Calculated properties

[DFT-PBE] TiSiC₂ [R3m, No. 160]: volume = 11.8 Å³/atom
[DFT (r2SCAN)] PtCuAl₂ [P4/mmm, No. 123]: volume = 13.8 Å³/atom
[DFT (LDA)] CuFeV₄O₁₂ [P1̄, No. 2]: volume = 11.9 Å³/atom
[DFT-PBE] LaSc6AlN8 [Pmm2]: volume = 12.1 Å³/atom
[DFT (r2SCAN)] Sn [Fm-3m]: volume = 27.3 Å³/atom; vs experimental value: Sn (I41/amd): volume = 27.06 Å³/atom (298 K, diffraction)
[PBE+U] Rb₄NiCr₂O₆ [C2/m, No. 12]: volume = 19.8 Å³/atom
[PET-MAD-S 1.6 (machine-learned potential)] K₂Zn₃N₂Te [P6/mmm, No. 191]: volume = 25.5 Å³/atom
[DFT (r2SCAN)] ZnTe [F-43m]: volume = 28.6 Å³/atom; vs experimental value: volume = 28.22 Å³/atom (diffraction)
[rev-vdW-DF2] ZrTe₂ [P3̄m1, No. 164]: volume = 29.9 Å³/atom
[PET-OMat-S (machine-learned potential)] VTiCN [R3m, No. 160], uniaxial strain ε = -1% along [11̄00]: volume = 9.4 Å³/atom
[SevenNet-l3i5+D3(BJ) (machine-learned potential)] SnZnO₂ [P4mm, No. 99]: volume = 16.4 Å³/atom
[DFT-PBEsol] TiTa₂AlCo₈ [P3m1, No. 156]: volume = 12.0 Å³/atom
[SevenNet-0 (machine-learned potential)] BaPbZrHfO₆ [P4mm, No. 99]: volume = 15.0 Å³/atom
[PET-OMat-S (machine-learned potential)] MgLaNi₂S₆ [Fm3̄m, No. 225]: volume = 18.4 Å³/atom
[rev-vdW-DF2] Hf₃Pb₃C₄Ge₂ [P3m1, No. 156]: volume = 20.1 Å³/atom
[CHGNet 0.3.0 (machine-learned potential)] CuO [P6₃mc, No. 186]: volume = 11.4 Å³/atom; vs experimental value: CuO (C2/c): volume = 9.85 Å³/atom (diffraction)